[r²SCAN] WHf4N4 [No. 129], no spin: energy of formation = -1.68 eV/atom
[r2SCAN+U] VNi2LiO4 [No. 2]: energy of formation = -1.83 eV/atom
[r²SCAN] rubidium polyphosphate [No. 57]: energy of formation = -2.41 eV/atom; vs expt.: RbPO3 (P21/c): formation enthalpy = -1237 kJ/mol (298.15 K, National Bureau of Standards evaluation of decomposition pressures)
[r2SCAN0] YLuCl6 [No. 146]: energy of formation = -2.66 eV/atom
[r²SCAN] cubic strontium metagermanate: energy of formation = -2.44 eV/atom
[r2SCAN+U] Cr4Sb3AsO16 [Immm]: energy of formation = -1.94 eV/atom
[PBE] CsS3 [No. 2]: energy of formation = -0.56 eV/atom
[r²SCAN] TiNbCu [P4/nmm]: energy of formation = -0.07 eV/atom
[PBE] BaFe2O4 [Ama2]: energy of formation = -1.86 eV/atom
[r²SCAN] BePtCe [No. 62]: energy of formation = -0.75 eV/atom
[PBEsol] Fe2Cs13O5 [No. 150]: energy of formation = -0.76 eV/atom
[r2SCAN+rVV10] ordered HoOBr0.6Cl0.4 [No. 129]: energy of formation = -3.41 eV/atom
[PBE] RbGd2F7 [C2/m]: energy of formation = -3.74 eV/atom
[r2SCAN+rVV10] TaRbF5 [No. 15]: energy of formation = -3.26 eV/atom
[r²SCAN] Sr2TeCl2 [No. 164]: energy of formation = -2.52 eV/atom
[rev-vdW-DF2] (BrCl)(Cl2)(ICl3) [P1]: energy of formation = -0.22 eV/atom
[r2SCAN+U+rVV10] NaNiPO4·3H2O [P3]: energy of formation = -1.55 eV/atom
[LAK] NaLi5P2 [P4/mmm]: energy of formation = -0.67 eV/atom
[r2SCANh] TiMg2GeO6 [No. 146]: energy of formation = -2.79 eV/atom
[PBE] EuMoN2 [R-3m]: energy of formation = -0.72 eV/atom
[PBE] ScRb3Br4Cl2 [No. 15]: energy of formation = -1.90 eV/atom
[r²SCAN] BaSiN2 [No. 64]: energy of formation = -1.37 eV/atom
[HSE06] beta-hafnium nitride bromide: energy of formation = -1.81 eV/atom
[r²SCAN] EuMgGe [Pnma]: energy of formation = -0.66 eV/atom
[HSE06] AuNaSeS [No. 8]: energy of formation = -0.53 eV/atom
[r2SCAN+U] manganese monoxide [No. 1]: energy of formation = -1.77 eV/atom; vs expt.: MnO (manganosite, Fm-3m): formation enthalpy = -385.22 kJ/mol (298 K, calorimetry)
[PBE] Mn2VF6 [P-31m]: energy of formation = -2.33 eV/atom
[r²SCAN] lead metastannate [No. 161]: energy of formation = -1.58 eV/atom
[r²SCAN] Be6NiCo [No. 123]: energy of formation = -0.20 eV/atom
[r²SCAN] CoFeBaGe2 [No. 129]: energy of formation = -0.27 eV/atom
[r2SCAN+rVV10] CsIO2 [No. 38]: energy of formation = -0.94 eV/atom
[r2SCAN+rVV10] Sn3As4 [No. 215]: energy of formation = -0.07 eV/atom